{"formula": "Mg-Pr compound Mg₂Pr", "sg": "I4₁/amd", "xc": "DFT-PBE", "electronic density of states near the Fermi level (within about 0.4 eV) [states/eV per atom]": 2.306, "degree of spin polarisation around E_F [%]": 61.19, "largest local magnetic moment (spin contribution) [μ_B]": 2.373, "experiment": "Mg2Pr (Fd-3m): ordered moment 2 μB (for Pr, neutron powder diffraction)"}
{"formula": "4H-SnS2", "sg": "P63mc", "case": "sheet, 4 layers", "xc": "PBE0@PBE", "calculated band gap [eV]": 2.7, "experiment": "bulk SnS2 (4-layer polytype, P63mc): band gap 2.22 eV (optical absorption)"}
{"formula": "PdNiGe2", "sg": "Pmc21", "case": "(010) surface, 18.0 Å film", "xc": "BLYP", "calculated band gap [eV]": 0.0}
{"formula": "chalcopyrite silver indium sulfide", "xc": "DFT-PBEsol", "enthalpy of formation [eV per atom]": -0.4}